HfO$_4$Sn (P$\bar{4}$m2, no. 115) / HSE06 / theoretical minimum direct band gap: 3.582 eV
Ag2TeO3 (C2/m), -3% uniaxial strain along [100] / PBEsol / theoretical minimum direct band gap: 0.999 eV
wurtzite SeZn (P6$_3$mc, no. 186) / r2SCAN / theoretical minimum direct band gap: 1.983 eV [expt.: band gap = 2.8 eV (wurtzite, 0 K, direct)]
wurtzite BAs (P63mc) / GW (G0W0 from PBEsol) / theoretical minimum direct band gap: 2.929 eV [expt.: BAs (zinc blende, F-43m): smallest direct gap = 4.12 eV (300 K, spectroscopic ellipsometry)]
cubic BiK$_3$ / PBEsol / theoretical minimum direct band gap: 0.251 eV
ordered Ti$_{0.5}$Zr$_{0.5}$O$_2$ (Cmmm, no. 65) / GW (G0W0 from PBE) / theoretical minimum direct band gap: 3.729 eV [expt.: Ti0.5Zr0.5O2 (alloy, Pbcn): band gap = 3.65 eV (diffuse reflectance at room temperature)]
TiGe (F-43m) / HSEsol (remark: doubtful: the step to a band edge, which was taken from another method's bands, may not hold here) / theoretical minimum direct band gap: 0.773 eV
Cd$_6$S$_5$Se (P3m1, no. 156) / HSE06@PBE / theoretical minimum direct band gap: 1.626 eV